[r2SCAN+D3(BJ)-ATM] aluminum niobium oxide AlNbO4 (space group F-43m, cubic): electron effective mass = 2.38 m0
[TPSSh] NiAs-type MgTe (space group P63/mmc, hexagonal), +1.5% biaxial strain in the (0001) plane, other dimensions held: theoretical band gap E_g = 1.5 eV [expt.: unstrained MgTe (F-43m): band gap = 3.5 eV (quoted in the Experimental column of Table 1)]
[MACE-MPA-0+D3(BJ) (machine-learned potential)] BiAsSe3 (space group R3m, rhombohedral), at 1 GPa: atomic volume = 25 Å³ per atom
[HSE06+BSE] ilmenite-type ZnTiO3 (space group R-3): binding energy E_b of the lowest-energy direct exciton = 0.539 eV, excitation energy of the lowest-lying bright excitonic state = 4.283 eV, index of refraction at 589 nm (excitons included) = 2.326
[r2SCAN+SOC] intermetallic HgZn8 (space group I4/mmm, tetragonal): N(E) within ~0.2 eV of E_F = 0.304 states/eV per atom
[PET-OMAD-S (machine-learned potential)] CdZn3SeTe3 (space group R3m, rhombohedral): compression modulus = 49 GPa
[DFT-r2SCAN] C-type Lu2Si2O7: min. Si–1NN distance = 1.622 angstrom, largest Si–ligand distance in the first coordination shell = 1.633 angstrom
[MACE-MPA-0 (machine-learned potential)] ZnSiN2 (space group R3m, rhombohedral): second-order elastic constant C44 = 68.50 GPa, Poisson's ratio (Hill) = 0.274, longitudinal acoustic velocity (polycrystalline average) = 7.747 km s⁻¹, shear sound speed (polycrystalline) = 4.322 km s⁻¹, Debye characteristic temperature from elastic data = 647.0 K
[DFT-PBEsol] ZnPbAsSb (space group Cc, monoclinic): atomic volume = 29 Å³ per atom
[DFT-HSE06] Na2SnGeTe4 (space group Fmm2, orthorhombic): theoretical band gap E_g = 0.9 eV
[PET-OMat-S (machine-learned potential)] Ta2V2CN (space group Imm2, orthorhombic): compression modulus = 209 GPa
[DFT-PBEsol] Ca2Zn2GeSn (space group P-6m2, hexagonal): N(E) within ~0.2 eV of E_F = 0.194 states/eV per atom, isotropic shear modulus μ (Hill approximation) = 35.26 GPa, VRH Young's modulus = 84.86 GPa, second-order elastic constant C11 = 133.4 GPa, second-order elastic constant C12 = 37.06 GPa, second-order elastic constant C13 = 31.73 GPa